Calculated properties

With DFT (PBE), we obtain for the (010) surface of ordered PtGe0.5Si0.5 [Pmc21] (slab thickness = 6.1 Å) a work function of 4.72 eV. With DFT (PBE), we obtain for the (010) surface of ZrTiSi2 [Pmn21] (13.5 Å film) a work function of 2.62 eV. Calculations on the (001) surface of CaBi2 [Cmcm] (slab thickness = 4.5 Å) with r2SCAN+rVV10 yield a work function of 4.01 eV. With DFT (PBE), we obtain for the (11-20) surface of MoSiC2 [R3m] (slab thickness = 6.2 Å) a work function of 4.56 eV. With DFT (PBE), we obtain for the (010) surface of oP10-FeB4 (slab thickness = 7.9 Å) (remark: doubtful) a work function of 5.78 eV. With r2SCAN meta-GGA, we obtain for the (100) surface of ε-Cu3Sn [Pmmn] (6.4 Å film) a work function of 4.68 eV. Calculations on a 2D form of VSe2 [P-3m1] (4-layer) with vdW-DF-cx (remark: not the ground state) yield a work function of 5.09 eV. Measurements on VSe2 (P-3m1) find a work function of 5 eV (film, 1 layer, 300 K, synchrotron photoemission). With DFT (PBE), we obtain for the (11-20) surface of AlZr [P-6m2] (slab thickness = 7.7 Å) a work function of 3.15 eV. With DFT (PBE), we obtain for the (110) surface of ordered W0.5Mo0.5Si2 [Cmme] (slab thickness = 3.9 Å) a work function of 4.87 eV. Calculations on the (10-10) surface of ordered Cd0.5Mg0.5O [R-3m] (slab thickness = 4.5 Å) with DFT (PBEsol) yield a work function of 4.71 eV. Calculations on a film with its surfaces parallel to the (001) planes of InTe (~9 Å thick, outermost In replaced by Ga) with RPBE (remark: doubtful) yield a work function of 4.24 eV. Calculations on a film with its surfaces parallel to the (10-10) planes of PdTe2 (~10 Å thick, outermost Te replaced by Se) with DFT (PBE) yield a work function of 5.15 eV.